Ga6InAlP2As6 in Cm, [100]–[010] shear strain: +2.25% by PBE+D3 => calculated min. direct gap 0.626 eV
Hg5Se4Te in I-4m2, +0.5% uniaxial strain along [100] by Stillinger-Weber (force field) => mean atomic volume 29 A^3/atom
platinum silicide PtSi in P63mc by DFT (r2SCAN) => D(E) averaged from about 0.2 eV below to about 0.2 eV above EF 0.290 states/eV per atom, mean Fermi velocity ⟨vF⟩ 10.20 10⁵ m/s, E − E(Pnma) 275.1 meV per atom
Li8SnO6 in R-3 by DFT-PBEsol (remark: doubtful) => directional harmonic mean hole mass ⟨1/mh*⟩⁻¹ 2.036 m0
ordered Si0.5Ge0.5 in P3m1 by DFT-PBEsol => modulus of rigidity (Hill average) 56.27 GPa, polycrystalline Young's modulus (Hill) 137.2 GPa, C11 163.9 GPa, C12 47.10 GPa, C13 31.77 GPa
W3MoTe8 in P-6m2 by rVV10 => C33 50.61 GPa, C44 16.97 GPa
ordered FeGe0.25Si0.75 in R3 by PET-OMat-S (machine-learned potential) => C44 118.5 GPa
orthorhombic TiBaO3, +2% equibiaxial strain in (010) by hybrid DFT (HSE06) => calculated Eg 3.6 eV; vs measured: unstrained TiBaO3 (perovskite, P4mm): band gap 3.3 eV (approximate)
In4P2NSb in R3m by PBEsol+D3(BJ) => D(E) averaged from about 0.2 eV below to about 0.2 eV above EF 0.124 states/eV per atom
SnMoS4 in P-6m2 by DFT (LDA) => mean atomic volume 19 A^3/atom
HfSeO5 in Pnma by WC => electron effective mass m* 0.74 m0
zirconium niobium nitride ZrNb2N3 in I4/mmm by DFT (r2SCAN) => mean atomic volume 11 A^3/atom
WMo3Se2Te6 in P3m1 by r²SCAN+rVV10 => directional harmonic mean hole mass ⟨1/mh*⟩⁻¹ 0.680 m0
ScHf3Al12 in P4mm by DFT-PBE => cell parameter a 4.010 angstrom, cell length c 17.18 angstrom, density 5.433 g/cm3, mean nearest-neighbor separation 2.837 angstrom, d_min(Sc–first shell) 2.837 angstrom, longest Sc–neighbour distance in the first coordination sphere 3.016 angstrom
intermetallic Ti2PdZn in P4/mmm, -1% equibiaxial strain in (001) by DFT-PBEsol => out-of-plane strain normal to (001) 1.568 %
V3CrO8 in C2/m, +3% biaxial strain in the (100) plane by DFT-PBE => D(E) averaged from about 0.4 eV below to about 0.4 eV above EF 0.484 states/eV per atom, electron spin polarization in an energy window around EF 91.13 %, maximum local spin moment 2.565 μ_B, mean in-plane stress σ∥ (positive = tensile) 8.797 GPa
InGaTe2, sheet by DFT-PBE => mean nearest-neighbor separation 2.723 angstrom, thickness between the outermost atoms 5.325 angstrom, cell parameter a 4.252 angstrom, average distance from the Te site to its 3 nearest neighbors 2.798 angstrom
FeBiO2S in P4mm, ε_[110] = +1.5%, uniaxial by DFT-PBE => mean atomic volume 17 A^3/atom
intermetallic Mn6IrPt in P-6m2, +0.5% equibiaxial strain in (0001) by DFT (LDA) (remark: doubtful: it includes the strain energy of another functional's geometry) => E_strain 8.664 meV per atom
intermetallic Cu6InBi in Pmm2 by DFT (r2SCAN) => mean atomic volume 15 A^3/atom
intermetallic YSc in P-6m2, ε_[0001] = +1.5%, uniaxial by DFT-PBEsol => avg. transverse strain εT -0.313 %
tantalum iridium tungsten oxide TaIr2WO8 in Cmm2 by PET-OMAD-S (machine-learned potential) (remark: doubtful: it relaxed to a cell whose proportions differ from the given one's by over 8%) => lowest Γ-point phonon frequency excluding acoustic modes (imaginary reported as negative) 132.3 cm^-1
Zr3Si3P8 in P-6 by DFT-PBEsol => density 3.841 g/cm3, mean nearest-neighbor separation 2.357 angstrom, cell parameter a 9.224 angstrom, cell length c 3.554 angstrom, average P-site bond length (first coordination sphere) 2.358 angstrom
Rb2Fe2Nb4O13 in C2/m by PBE+U => maximum local spin moment 3.740 μ_B
PbSrAsI in Pmm2 by PBEsol+D3(BJ) => formation enthalpy -0.7 eV per atom
tetragonal WO3 in P4/ncc, ε_[110] = +1.5%, uniaxial by DFT-PBEsol (remark: doubtful) => directional harmonic mean hole mass ⟨1/mh*⟩⁻¹ 2.071 m0
Al8C4S3O in R3m, +0.5% equibiaxial strain in (0001) by DFT-PBEsol => cell parameter a 6.795 angstrom, cell length c 17.98 angstrom, density 2.606 g/cm3, mean nearest-neighbor separation 1.997 angstrom, d_min(Al–first shell) 1.882 angstrom, longest Al–neighbour distance in the first coordination sphere 2.003 angstrom
calcium zinc oxide Ca3ZnO4 in R-3m by DFT (r2SCAN) => calculated min. direct gap 3.927 eV
L12 FeNi3 in Pm-3m by DFT-PBEsol => density 9.086 g/cm3, mean nearest-neighbor separation 2.465 angstrom, cell parameter a 3.487 angstrom, average distance from the Fe site to its 12 nearest neighbors 2.465 angstrom; vs measured: a = 3.54 Å (L1_2)
GeBi4Te7 in P-3m1, -1.5% strain along [0001], no Poisson relaxation by DFT (LDA) => calculated min. direct gap 0.360 eV; vs measured: unstrained GeBi4Te7 (layered, alternating Bi2Te3 quintuple and GeBi2Te4 septuple layers, PbBi4Te7 type, P-3m1): band gap 0.17 eV (single crystal, 23 K, ARPES)
ordered Hf0.75Zr0.25O2 in P-4m2, fixed Hf3TiO8 cell by PBE+rVV10L => calculated Eg 4.4 eV
wurtzite AlAs in P63mc by RPBE+D3 => C33 153.9 GPa, C44 31.80 GPa